{"formula": "Ag8Al", "sg": "I4/mmm, tetragonal", "case": "(110) plane strained biaxially by -3%", "xc": "HISS", "remark": "doubtful", "strain energy E_s [meV per atom]": 9.955}
{"formula": "Na2CdSiS2Se2", "sg": "Fmm2", "xc": "LDA", "ΔE_f [eV per atom]": -0.8}
{"formula": "Nb2RuMo", "sg": "Pmmm, orthorhombic", "xc": "vdW-DF2", "bulk modulus K [GPa]": 195}
{"formula": "CsKSe", "sg": "P4/nmm, tetragonal", "xc": "PET-OMAD-S (machine-learned potential)", "Hill-averaged shear modulus G_H [GPa]": 6.59, "Hill Young's modulus E_H [GPa]": 17.29, "elastic constant C11 [GPa]": 25.52, "elastic constant C12 [GPa]": 5.75, "elastic constant C13 [GPa]": 13.19, "elastic constant C33 [GPa]": 25.07}
{"formula": "Ba2SrTeS2", "sg": "Cm, monoclinic", "xc": "TM", "directionally averaged hole effective mass (harmonic mean) [m₀]": 0.530}
{"formula": "ordered In0.5Ga0.5P", "sg": "Cmmm, orthorhombic", "xc": "HSE06", "calculated E_g^dir [eV]": 1.821, "measured": "In0.5Ga0.5P (alloy, F-43m): band gap = 1.9 eV (298 K, direct, random alloy (disordered Ga/In))"}
{"formula": "TaAuPtNi", "sg": "I-4m2, tetragonal", "case": "constrained to the TaIrPtNi lattice", "xc": "LDA", "DOS within ~0.2 eV of E_F [states/eV per atom]": 0.887, "average v_F [10⁵ m/s]": 2.191, "largest local magnetic moment (spin contribution) [μB]": 0.000}
{"formula": "YHTeSe", "sg": "Pm", "xc": "vdW-DF-cx", "calculated E_g^dir [eV]": 1.130}
{"formula": "CuNb2S5O", "sg": "P1, triclinic", "case": "+3% uniaxial strain parallel to [010]", "xc": "r2SCAN+rVV10", "V/N [Å^3/atom]": 21}
{"formula": "ordered Cd0.25Mg0.75O", "sg": "R3m, rhombohedral", "xc": "r²SCAN", "V/N [Å^3/atom]": 13}
{"formula": "SrAg2GeP", "sg": "I4mm", "xc": "PBEsol", "DOS within ~0.2 eV of E_F [states/eV per atom]": 0.213, "Hill-averaged shear modulus G_H [GPa]": 38.52, "Hill Young's modulus E_H [GPa]": 98.75, "elastic constant C11 [GPa]": 127.3, "elastic constant C12 [GPa]": 38.56, "elastic constant C13 [GPa]": 57.38}
{"formula": "ordered MnAl0.5In1.5", "sg": "Fmmm, orthorhombic", "xc": "r²SCAN", "remark": "doubtful: the cell and its end members may not have kept one structure", "formation energy referenced to the P4/mmm phases of MnAl2 and MnIn2 [meV per atom]": 55.43}
{"formula": "CuAgSe4O10", "sg": "P-1, triclinic", "xc": "r2SCAN+D3(BJ)", "V/N [Å^3/atom]": 15}
{"formula": "MgZn2As2", "sg": "P-3m1, trigonal", "xc": "r²SCAN", "remark": "without LO-TO splitting", "highest-frequency Γ mode without LO–TO splitting [cm-1]": 240}
{"formula": "RbK2Cu3AsP", "sg": "R3m, rhombohedral", "xc": "r2SCAN+D4", "static dielectric constant κ": 10}
{"formula": "HfZr2C3", "sg": "P3m1, trigonal", "case": "(0001) plane strained biaxially by +0.8%", "xc": "PBEsol", "V/N [Å^3/atom]": 16}
{"formula": "CuCl3", "sg": "C2/m", "case": "-1.2% uniaxial strain along [001]", "xc": "HSE06+D3(BJ)", "net magnetic moment μ [Bohr magnetons per atom]": 0.0}
{"formula": "NaBiS2", "sg": "Pm", "xc": "WC", "V/N [Å^3/atom]": 24}
{"formula": "Ba2InPO6", "sg": "Fm-3m, cubic", "xc": "LAK", "ΔE_f [eV per atom]": -2.5}
{"formula": "YHOSe", "sg": "P21/m, monoclinic", "case": "(001) plane strained biaxially by -3%", "xc": "PBEsol", "strain energy E_s [meV per atom]": 12.65, "mean in-plane stress σ_∥ (positive = tensile) [GPa]": -4.213}
{"formula": "YAP (YAlO3)", "xc": "HSE06+BSE", "refractive index at 589 nm including excitonic effects": 2.034, "measured": "refractive index = 1.938 (orthorhombic, single crystal, at 589 nm, birefringent)"}
{"formula": "TaAgAl", "sg": "P4/nmm, tetragonal", "xc": "r2SCAN+SOC", "V/N [Å^3/atom]": 17}
{"formula": "LiO", "sg": "Immm, orthorhombic", "xc": "HSE06", "V/N [Å^3/atom]": 8, "measured": "LiO (P63/mmc): volume = 8.37 Å³/atom (diffraction)"}
{"formula": "BaScLiSSe2", "sg": "Cmcm", "case": "+1% biaxial strain in the (100) plane", "xc": "PBEsol", "frequency of the lowest Γ-point optical mode (negative values denote imaginary frequencies) [cm-1]": 64.63, "mean high-frequency relative permittivity": 7.267, "static refractive index n(0) averaged over directions": 2.696}
{"formula": "MgMoCl6", "sg": "R-3, rhombohedral", "xc": "HSE06", "Hill-averaged shear modulus G_H [GPa]": 18.78, "Hill Young's modulus E_H [GPa]": 45.13, "elastic constant C11 [GPa]": 42.67, "elastic constant C12 [GPa]": 7.27, "elastic constant C13 [GPa]": 18.12, "elastic constant C33 [GPa]": 64.00}
{"formula": "NiPd4Bi", "sg": "C2/m", "xc": "HSE06", "DOS within ~0.4 eV of E_F [states/eV per atom]": 0.531}
{"formula": "Ba2LuVO6", "sg": "Fm-3m", "xc": "r²SCAN", "ΔE_f [eV per atom]": -3.3}
{"formula": "Ag2ZnSiS4", "sg": "I-42m, tetragonal", "xc": "PET-OMat-S (machine-learned potential)", "bulk modulus K [GPa]": 61}
{"formula": "Ca2CdAsSb", "sg": "Cmc21", "xc": "LDA", "ΔE_f [eV per atom]": -0.9}
{"formula": "HfMoGe", "sg": "Pnma", "case": "-0.5% biaxial strain in the (010) plane", "xc": "PBEsol", "DOS within ~0.4 eV of E_F [states/eV per atom]": 0.456, "strain energy E_s [meV per atom]": 0.661, "mean in-plane stress σ_∥ (positive = tensile) [GPa]": -1.302}
{"formula": "Zr2Co", "sg": "I4/mmm, tetragonal", "xc": "PET-OMat-S (machine-learned potential)", "remark": "without LO-TO splitting", "highest-frequency Γ mode without LO–TO splitting [cm-1]": 208}
{"formula": "spinel Mg2GeO4", "case": "+1.5% uniaxial strain parallel to [001]", "xc": "rigid-ion Morse (force field)", "frequency of the lowest Γ-point optical mode (negative values denote imaginary frequencies) [cm-1]": 191.3}